Computed values

We ran r²SCAN on Ba4Sb2O [Cmcm] and found that its average volume per atom is 36.5 Å³/atom. Measurements on Ba4Sb2O (I4/mmm) find a volume of 33.55 Å³/atom (diffraction).
When ScRhH3 [Pm-3m] is calculated with r²SCAN, the magnetic moment is 0.00 μB per atom.
When SrNi2Ge [Cmcm] is calculated with r2SCAN, from the optical spectrum, the free-carrier plasma energy is 3.93 eV.
We ran HSE06 on NaScO2 [I41/amd] and found that its calculated direct band gap is 5.32 eV.
When YPt5Al2 [I4/mmm] is calculated with r²SCAN, the √⟨v_F²⟩ is 7.35 10⁵ m/s.
When Na2HfF6 (sodium hexafluorohafnate) [P-31m] is calculated with HSE06, on the structure from r2SCAN, the ion-clamped dielectric constant from the HSE06 hybrid functional is 1.95.
We ran r²SCAN on Cs2Pb2Si4O11 [P1] and found that its average volume per atom is 17.5 Å³/atom.
When HgSb4Se7 [C2/m] is calculated with r2SCAN+rVV10, the formation enthalpy is -0.26 eV per atom.
When Th2Si(P2O7)3 [P-1] is calculated with r²SCAN, the average volume per atom is 14.3 Å³/atom.
We ran r²SCAN on YNi4B4 [P42/nmc] and found that its crystal density is 6.91 g/cm³, its energy relative to competing phases is 51 meV atom⁻¹, its cohesive energy is 5.73 eV per atom and its DOS at E_F is 0.60 per eV per atom.
When CdHfF6 [Fm-3m] is calculated with HSE06, the calculated energy band gap is 8.01 eV.
When BaMgH4 [Cmcm] is calculated with r²SCAN, the average volume per atom is 13.5 Å³/atom.